DFT results

According to DFT-PBEsol, B substituting for Ge in Sr2GeO4 (P21/c) (1 in 4) has a total spin magnetic moment of the cell of 1 μ_B and a largest atomic spin magnetic moment of 0.428 μ_B.
According to DFT (LDA), the (11-20) face of Ga4BP5 (No. 160) (thickness t = 7.4 Å) has a computed band-gap energy of 1.02 eV.
At the DFT-PBEsol level, a neutral W_V center in V6WGe (No. 200) (supercell of 32 atoms) shows a DOS within ~0.4 eV of EF of 0.899 states/eV per atom.
According to Stillinger-Weber (force field), CdZn3Se3Te (No. 160) has an atomic volume of 25.4 Å³/atom.
At the HSE12s level, a thin (101)-oriented layer of La2PdGa10 (thickness ≈ 13 Å, indices referred to the ordered cell, Ge substituted for the outermost Ga) shows a computed band-gap energy of 0.00 eV.
According to DFT-r2SCAN, Mg2PdSn2 (No. 141) has an atomic volume of 21.5 Å³/atom.
At the PET-MAD-S 1.6 (machine-learned potential) level, a neutral Va_Se center (site 4 of 4) in Hf4ZrS6Se4 (No. 156) (45-atom supercell, elemental reference states) (remark: doubtful: it includes the strain energy of another functional's geometry) shows a ΔEf of 3.38 eV.
According to DFT-HSE06, the (001) surface of Tl2CdGeSe4 (I-42m) (6.7 Å film) has an E_vac − E_VBM of 5.80 eV.
According to HSE06+D3(BJ), SbTeCl (No. 156) has a computed band-gap energy of 1.50 eV.
According to DFT-r2SCAN, the (110) face of YbHg (No. 221) (thickness t = 15.6 Å) (remark: doubtful) has a DOS within ~0.2 eV of EF of 2.215 states/eV per atom.
At the optB88-vdW+U level, a neutral Va_Li center (site 2 of 2) in Li5CrCl8 (No. 65) (supercell of 28 atoms) shows a computed maximum bandgap in the neighbourhood of the Fermi energy of 2.784 eV and a computed electronic gap between occupied and empty levels of 0.000 eV.
According to DFT-r2SCAN, CuAgZnSiS4 (I-4) has a computed band-gap energy of 2.03 eV.
According to DFT (LDA), the (010) surface of Ag2SnSe3 (Cmc21) (3.7 Å film) (remark: doubtful: it includes the strain energy of another functional's geometry) has a surface energy per unit area of 0.41 J/m^2.
According to DFT-PBEsol, an Au_Cu center in copper(II) aluminate (CuAl2O4) (No. 141) (1 of 4 replaced) has a lattice parameter a of 5.770 Å, a lattice parameter c of 8.184 Å, an average distance from the dopant site to its 4 nearest neighbors of 2.096 Å and a lattice volume change on a per-atom basis of 3.139 %.
According to r2SCAN+rVV10, Pb substituting for Hf in HfTe5 (Cmcm) (1 in 6) has a computed electronic gap between occupied and empty levels of 0.000 eV.
According to DFT-r2SCAN, a Na_Li center (site 1 of 2) in wurtz-kesterite Li2ZnGeSe4 (1 of 8 replaced) has a ΔE_sub of 0.29 eV.
At the DFT-HSE06 level, Ta3Nb2VC6 (No. 12) shows a computed band-gap energy of 0.00 eV.
At the AM05 level, Fe3Pt2Ni5 (No. 123) shows a DOS within ~0.4 eV of EF of 1.151 states/eV per atom, a DOS spin polarization near EF of -38.51 % and a largest atomic spin magnetic moment of 2.687 μ_B.
According to DFT-r2SCAN, Br substituting for Se (site 5 of 5) in Hg6SSe5 (P1) (1 in 10) has a lattice parameter a of 4.375 Å, a b of 7.597 Å, a lattice parameter c of 11.57 Å, an average distance from the dopant site to its 4 nearest neighbors of 3.016 Å and a lattice volume change on a per-atom basis of 2.416 %.
According to OFR2, gamma′-tetracobalt nitride has a DOS within ~0.4 eV of EF of 1.062 states/eV per atom, a DOS spin polarization near EF of -73.23 % and a largest atomic spin magnetic moment of 2.004 μ_B. When Co4N (Pm-3m) is measured, the ordered moment is 1.75 μB (film, for Co, 17 K, polarised neutron reflectivity at 0.5 T).
At the GAM level, the (100) face of Hf5C4N (No. 12) (thickness t = 14.1 Å) (remark: doubtful: it includes the strain energy of another functional's geometry) shows a surface energy per unit area of 3.72 J/m^2.
At the DFT-PBEsol level, the (100) face of gadolinium ditelluride (GdTe2) (No. 129) (thickness t = 4.4 Å) (remark: doubtful) shows a total magnetic moment per atom of 2.32 μB/atom.
According to HISS, lead disulfide (PbS2) (No. 58) has a computed Eg^dir of 1.946 eV.
According to DFT-PBEsol, Sc2Pd5Al (No. 55) has a DOS within ~0.4 eV of EF of 0.536 states/eV per atom.
According to DFT-r2SCAN, a Pb_Ru center in RuAl2 (No. 139) (dopant: Pb, 6.25%) has a lattice parameter a of 3.174 Å, a lattice parameter c of 8.389 Å, an average distance from the dopant site to its 14 nearest neighbors of 2.927 Å and a lattice volume change on a per-atom basis of 2.690 %.
According to r2SCAN+SOC, a Lu_Sc center in LaScTiIr2 (No. 119) (1 of 5 replaced) has a DOS within ~0.4 eV of EF of 0.815 states/eV per atom.
According to HISS, the (010) face of Y2ScN3 (No. 71) (thickness t = 4.8 Å) has a computed Eg^dir of 2.143 eV.
According to PET-OMAD-S (machine-learned potential), RbGaSbH (No. 156) has a lowest zone-center optical phonon frequency (negative if imaginary) of 70.52 cm⁻¹.
At the MS2 level, Hg3PbTe4 (No. 221) shows a formation enthalpy of -0.11 eV per atom.
According to DFT-HSE06, a neutral As-on-Al antisite (site 3 of 5) in InAl7As8 (Pmm2) (32-atom cell) has a computed electronic gap between occupied and empty levels of 0.327 eV.
At the DFT-r2SCAN level, the (001) face of Zn2ZrGe2 (No. 63) (thickness t = 5.7 Å) shows a surface energy per unit area of 1.40 J/m^2.
At the LMBJ level, Cd4ZnS3Se2 (Cm) shows a computed maximum bandgap in the neighbourhood of the Fermi energy of 2.282 eV and a computed electronic gap between occupied and empty levels of 2.282 eV.